First-principles data

Formula  Symmetry  Case  Method  Remark  Result  lab value
Sr4BaS5  I4/mmm  -  WC  -  heat of formation -2.35 eV per atom  -
Ti4GaSi  I422  -  hybrid DFT (HSE06)  -  calculated band gap 0.00 eV  -
rhombohedral Al4C3  R-3m  -0.75% biaxial strain in the (11-20) plane  DFT (r2SCAN)  -  atomic volume 11.3 Å³ per atom  unstrained Al4C3 (R-3m): volume = 11.42 Å³/atom (diffraction)
trigonal NbTaSrBa3Se9  P3m1  -  hybrid DFT (HSE06)  -  heat of formation -1.49 eV per atom  -
tetragonal Mg2LiNS  P4/mmm  -  DFT (LDA)  -  minimum optical phonon frequency ω_min at the Γ point (imaginary modes negative) 88.45 1/cm  -
tetragonal Nb3C2  P4/mbm  -  MACE-MPA-0 (machine-learned potential)  -  atomic volume 12.3 Å³ per atom  -
CsCaP  P4/nmm  +1% biaxial strain in the (001) plane  hybrid DFT (HSE06)  -  calculated band gap 2.34 eV  -
tetragonal CrV2Ti  P4/mmm  -  DFT (r2SCAN)  -  minimum optical phonon frequency ω_min at the Γ point (imaginary modes negative) 93.23 1/cm  -
tetragonal MgAg2I4  P-42m  -  PET-MAD-S 1.6 (machine-learned potential)  -  minimum optical phonon frequency ω_min at the Γ point (imaginary modes negative) 27.00 1/cm  -
monoclinic Ga4Ba2SeS3Te4  Pm  -  DFT (PBEsol)  doubtful  static ε_r 12.0  -
triclinic Zn2SiGePAs3  P1  -  DFT (LDA)  -  calculated band gap 0.71 eV  -
tetragonal CaSrF4  I4_1/amd  -  DFT (r2SCAN)  -  atomic volume 14.8 Å³ per atom  -
tetragonal Ga4PAs2Sb  P-4m2  -  GFN1-xTB (tight binding)  -  bulk modulus K 60 GPa  -
trigonal Sn2Ir2Mg  P-3m1  -  HISS+SOC  -  atomic volume 18.4 Å³ per atom  -
cubic InCuZr6  Pm-3  -  DFT (PBEsol)  -  minimum optical phonon frequency ω_min at the Γ point (imaginary modes negative) 106.5 1/cm; electron-phonon coupling constant λ 0.629; mean free path of electrons at 300 K 4.800 nm  -
orthorhombic Mg4HgSe4Te  Imm2  -  DFT (r2SCAN)  -  atomic volume 28.3 Å³ per atom  -
orthorhombic SnBa2Ge  Amm2  -  DFT (r2SCAN)  without LO-TO splitting  top zone-centre optical mode 162 1/cm  -
ScAl2N3  I-4m2  +1% uniaxial strain along [001]  DD-RSH-CAM  -  calculated smallest direct gap 4.276 eV  -
tetragonal TaSbO5  P4/nmm  -  DFT (LDA)  doubtful  hole effective mass (harmonic mean over directions) 2.553 mₑ  -
trigonal Pd2MgCaSi2  P-3m1  -  DFT (PBEsol)  without LO-TO splitting  top zone-centre optical mode 327 1/cm  -
monoclinic Al2NiCo  Cm  on the lattice of PtNiAl2  rev-vdW-DF2  -  DOS near E_F (about ±0.2 eV) 0.754 states/eV per atom; mean carrier speed at the Fermi energy 2.780 10⁵ m/s; spin polarization around the Fermi energy -19.22 %; highest spin magnetic moment among all atomic sites 0.425 μB  -
tetragonal In2LiSbTe2  I-4m2  -  DFT (PBEsol)  -  atomic volume 33.0 Å³ per atom  -
tetragonal SnGaLiS4  I-4  -  mBEEF  -  heat of formation -0.84 eV per atom  -
NaYPoTe  R-3m  -  DSH  -  calculated band gap 1.81 eV  -